Calculated properties

At the DFT-PBE level, wurtzite zinc monosulfide (uniaxially strained by +3% along [1-100]) shows a theoretical smallest direct gap of 1.957 eV. When unstrained ZnS (2H, P63mc) is measured, the band gap is 3.91 eV (2 K, gap at Gamma).
At the DFT-HSE06 level, zinc-blende Si0.5Ge0.5 shows a theoretical smallest direct gap of 2.574 eV.
According to HSE06@PBE, Rb6OBr4 in R-3c has a theoretical smallest direct gap of 3.063 eV.
According to SCAN, ordered Hf0.5Zr0.5Se2 in Cmmm (remark: doubtful: the k-points may have missed a band edge, or a crossing of bands) has a theoretical smallest direct gap of 0.268 eV.
At the DFT-r2SCAN level, rutile germanium(IV) oxide in P42/mnm shows a theoretical smallest direct gap of 2.349 eV. As measured, it has a band gap of 4.68 eV (rutile).
At the PBE0@PBE level, GeSi3O8 in P3 shows a theoretical smallest direct gap of 7.559 eV.
At the DFT-PBE level, cubic ZrO2 in Fm-3m shows a theoretical smallest direct gap of 3.853 eV. In the lab, ZrO2 (monoclinic, P21/c) shows a smallest direct gap of 5.3 eV (electron energy loss spectroscopy).
At the HSE06@PBE level, InGa5P3As3 in Pm shows a theoretical smallest direct gap of 1.630 eV.
At the DFT-HSE06 level, CsCu3O2 in P-3m1 shows a theoretical smallest direct gap of 2.911 eV.
According to PW91, Ba2ZrSnO6 in Fm-3m has a theoretical smallest direct gap of 3.708 eV. Experimentally, BaZr0.5Sn0.5O3 (alloy, Pm-3m) has a band gap of 4.2 eV (UV-vis diffuse reflectance at room temperature).
At the revPBE level, TiSiC2 in P3m1 ((11-20) biaxial strain, ε = -1%) shows a theoretical smallest direct gap of 0.726 eV.
At the GW (G0W0 from PBE) level, HfO2 in P42/nmc (-3% biaxial strain in the (110) plane, other dimensions held) shows a theoretical smallest direct gap of 6.213 eV. Measurements on unstrained HfO2 (phase not stated) find a smallest direct gap of 5.9 eV.
At the GW (G0W0 from LDA) level, GaAl2N3 in P3m1 ((0001) biaxial strain, ε = +3%) shows a theoretical smallest direct gap of 3.838 eV. Experimentally, GaAl2N3 (alloy, P63mc) has a band gap of 4.87 eV (film, optical transmittance and reflectance).
According to HSEsol, InBiO2 in P4mm has a theoretical smallest direct gap of 0.681 eV.
At the rev-vdW-DF2 level, Sn2BiTaO6 in Pmm2 (keeping the Pb2BiTaO6 lattice) shows a theoretical smallest direct gap of 1.766 eV.
At the rev-vdW-DF2 level, a sheet of GeSb2S4 (remark: doubtful: the gap is so narrow that the bands may be crossed or inverted) shows a theoretical smallest direct gap of 0.361 eV.
At the DFT (LDA) level, Ag2In2GeS6 in Cc (+3.38% [010]/[001] shear strain) shows a theoretical smallest direct gap of 0.572 eV. As measured, unstrained Ag2In2GeS6 (Cc) has an optical gap of 1.96 eV (single crystal, 300 K, at fixed absorption level 300 cm-1, optical transmission).
According to HSE06@PBE, chalcopyrite magnesium silicon arsenide has a theoretical smallest direct gap of 1.804 eV. Experimentally, it has an optical gap of 1.83 eV (at an unstated temperature).
At the GW (G0W0 from PBE) level, RbPb2PBr2 in P-6m2 (-2% biaxial strain in the (0001) plane) shows a theoretical smallest direct gap of 0.822 eV.
According to HSE06@PBE, Mg3Zn2CdO6 in Pm (-0.8% uniaxial strain along [010]) has a theoretical smallest direct gap of 2.776 eV.
According to DFT (LDA), boron nitride in F-43m ((001) biaxial strain, ε = -2%) has a theoretical smallest direct gap of 8.693 eV. As measured, BN (hexagonal (layered), P63/mmc) has a smallest direct gap of 6.42 eV (film, 300 K, photocurrent excitation spectroscopy).
According to GW (G0W0 from PBE), YInSc2Al2N6 in C2 has a theoretical smallest direct gap of 3.199 eV.
According to DFT-PBE, CaPbTi2O5S in Amm2 has a theoretical smallest direct gap of 1.857 eV.
At the HSE06@PBE level, zinc metasilicate in R32 (uniaxially strained by +3.6% along [0001]) shows a theoretical smallest direct gap of 5.018 eV.
At the HSE06@PBE level, yttrium monoaluminate in R-3 shows a theoretical smallest direct gap of 6.756 eV.
At the PBE+D3+SOC level, matlockite-type SrFBr shows a theoretical smallest direct gap of 5.004 eV.
According to PBE0@PBE, Ba2BiTaO6 in R-3 ((10-10) biaxial strain, ε = -1.5%) has a theoretical smallest direct gap of 4.117 eV. In experiments on Ba2BiTaO6 (R-3), the band gap is 3.2 eV (film, 40 nm, optical absorption).
According to DFT-PBE, CdHgZnS3 in P3m1 has a theoretical smallest direct gap of 0.423 eV.
According to DFT-r2SCAN, a sheet of SnGeHf2O6 (+0.5% equibiaxial in-plane strain) has a theoretical smallest direct gap of 3.895 eV.
According to PW91, AlBN2 in P-4m2 has a theoretical smallest direct gap of 3.090 eV.
According to HSEsol, a sheet of ScTeCl (+2% equibiaxial in-plane strain) has a theoretical smallest direct gap of 2.449 eV.
At the DFT (LDA) level, PbBeS2 in P-6m2 shows a theoretical smallest direct gap of 1.142 eV.